{"formula": "H2ZnO2", "sg": "P-3m1", "xc": "HSE06@PBE", "computed band gap [eV]": 4.39}
{"formula": "titanium diantimonide(101) slab", "sg": "I4/mcm, No. 140", "case": "4.3 Å film", "xc": "DFT-LDA", "computed band gap [eV]": 0.00}
{"formula": "half-Heusler VCoSn", "xc": "mBJ", "computed band gap [eV]": 0.88}
{"formula": "SiO2", "case": "(001) film, about 9 Å thick", "xc": "HSEsol", "computed band gap [eV]": 5.20}
{"formula": "tetragonal tungstic oxide", "sg": "P4/ncc, No. 130", "experimental value": "WO3 (P21/c): band gap = 2.6 eV", "xc": "GGA-PBE", "computed band gap [eV]": 1.11}
{"formula": "Cu3AgIn3Sn", "sg": "Pmm2, No. 25", "xc": "GGA-PBE", "computed band gap [eV]": 0.00}
{"formula": "InAlO3", "sg": "R3c, No. 161", "xc": "rev-vdW-DF2", "computed band gap [eV]": 2.51}
{"formula": "elemental silicon-II", "experimental value": "Si (phase not stated): band gap = 1.12 eV (298 K, indirect, bulk)", "xc": "PW91", "computed band gap [eV]": 0.00}
{"formula": "B3AlP2As2(010) slab", "sg": "Cm, No. 8", "case": "8.5 Å film", "xc": "HSE06+D3(BJ)", "computed band gap [eV]": 1.07}
{"formula": "Co3Se4", "sg": "C2/m", "xc": "HSE03", "computed band gap [eV]": 0.00}
{"formula": "In2TeSe", "sg": "R3m, No. 160", "case": "freestanding sheet, 2 layers", "xc": "rev-vdW-DF2", "computed band gap [eV]": 0.71}
{"formula": "theta-Al2Cu(101) slab", "sg": "I4/mcm, No. 140", "case": "5.7 Å film", "experimental value": "bulk Al2Cu (Al2Cu type, I4/mcm): band gap = 0 eV (a metal, no gap)", "xc": "GGA-PBEsol", "computed band gap [eV]": 0.00}
{"formula": "magnesia(110) slab", "sg": "Fm-3m, No. 225", "case": "9.0 Å film", "experimental value": "bulk MgO (Fm-3m): band gap = 8.0 eV (probably optical gap)", "xc": "LAK", "computed band gap [eV]": 2.46}
{"formula": "4H-zinc(II) selenide(10-10) slab", "sg": "P63mc, No. 186", "case": "6.9 Å film", "experimental value": "bulk ZnSe (zincblende, F-43m): band gap = 2.67 eV", "xc": "HSE06@PBE", "computed band gap [eV]": 2.60}
{"formula": "rock-salt calcium monotelluride", "experimental value": "optical gap = 4.1 eV", "xc": "WC", "computed band gap [eV]": 1.37}
{"formula": "Cd4HgTe2Se3", "sg": "Cm", "xc": "rSCAN", "computed band gap [eV]": 0.52}